DFT results

compound, space group, case, theory, result, measured
Si₅CGe₄, R3m, [0001] axis strained uniaxially by -2%, DFT (r2SCAN), lattice parameter along the a axis 3.789 Å; unit-cell edge length c 45.44 Å; ρ 3.906 g/cc; average distance from each atom to its closest neighbor 2.239 Å; shortest C–neighbor distance in the first coordination shell 1.886 Å; maximum first-shell bond length around carbon 1.886 Å, -
ordered Ba₀.₅Sr₀.₅HfO₃, P4/mmm, -, DFT-PBE, lattice parameter along the a axis 4.166 Å; unit-cell edge length c 8.331 Å; ρ 7.787 g/cc; average distance from each atom to its closest neighbor 2.247 Å; shortest Ba–neighbor distance in the first coordination shell 2.946 Å; maximum first-shell bond length around barium 2.981 Å, -
HP3-SiS₂, -, biaxially strained by +0.8% in the (001) plane, DFT-PBE, lattice parameter along the a axis 5.685 Å; unit-cell edge length c 8.650 Å; ρ 2.191 g/cc; average distance from each atom to its closest neighbor 2.153 Å; shortest S–neighbor distance in the first coordination shell 2.153 Å; maximum first-shell bond length around sulfur 2.153 Å, "unstrained SiS2 (I-42d): a = 5.42, c = 8.718 Å (diffraction); unstrained SiS2 (orthorhombic, Ibam): density 2.02 g/cm³"
HfSi₅N₈, Pm, biaxially strained by +2.4% in the (001) plane, DFT-PBEsol, lattice parameter along the a axis 7.959 Å; unit-cell edge length b 3.057 Å; unit-cell edge length c 7.761 Å; ρ 4.350 g/cc; average distance from each atom to its closest neighbor 1.763 Å; shortest N–neighbor distance in the first coordination shell 1.693 Å, -